BiO6PbPt (space group P312) / HSE06 / average volume per atom 14 Å³ per atom
Al2GaZr (space group I4/mmm), under an applied pressure of 5 GPa / vdW-DF3-opt1 / average volume per atom 17 Å³ per atom
BeCu2SiSe4 (space group I-42m) / PBEsol+U / average volume per atom 19 Å³ per atom
hcp gold / LDA / average volume per atom 17 Å³ per atom [expt.: volume 17.77 Å³/atom (diffraction)]
ordered LiTa0.5Nb0.5O3 (space group Imm2) / MACE-MPA-0 (machine-learned potential) / average volume per atom 13 Å³ per atom
HgMg2PbTe4 (space group P2/m) / HSE06 / average volume per atom 29 Å³ per atom
MoV (space group Imma) / r²SCAN / average volume per atom 14 Å³ per atom
ordered Cs0.5Rb1.5Te (space group P-4m2) / HSE06 / average volume per atom 54 Å³ per atom